First-principles data

K2ZnO2 (Immm) by GGA-PBEsol → E_form -1.20 eV atom⁻¹
Sr2HfTiO6 (I4/m), (001) plane strained biaxially by +1.2% by GGA-PBE (remark: doubtful) → directional harmonic mean hole mass ⟨1/mh*⟩⁻¹ 1.839 m₀
potassium metathioborate (R3m) by GGA-PBE → atomic volume 20.4 Å³ per atom; vs experimental value: KBS2 (R-3c): volume = 24.41 Å³/atom (diffraction)
pyrite-type OsS2 (Pa-3) by PET-MAD-S 1.6 (machine-learned potential) → VRH shear modulus G 135.4 GPa, Hill Young's modulus EH 323.6 GPa, elastic constant C11 442.7 GPa, elastic constant C12 43.76 GPa, elastic constant C44 104.0 GPa, Voigt-Reuss-Hill Poisson ratio ν_VRH 0.195
ErCuSn (F-43m), at the lattice parameters of ErAuSn by r²SCAN → mean density of states in a window of roughly ±0.2 eV centred on EF 2.523 states/eV per atom, avg. Fermi velocity vF 0.473 10⁵ m/s, degree of spin polarisation around EF -94.50 %, largest single-site spin moment (m_max) 2.798 μ_B
Al3As2Sb (I-4m2) by GGA-PBE → electron effective mass 0.11 m₀
Mn2IrCo (C2/m) by r²SCAN (remark: not the ground state) → mean density of states in a window of roughly ±0.2 eV centred on EF 1.069 states/eV per atom, avg. Fermi velocity vF 2.596 10⁵ m/s, degree of spin polarisation around EF 20.30 %, largest single-site spin moment (m_max) 2.832 μ_B
Sc2AlN3 (I4/mmm), ε_[110] = +2%, uniaxial by r²SCAN0 → computed minimum direct band gap 2.540 eV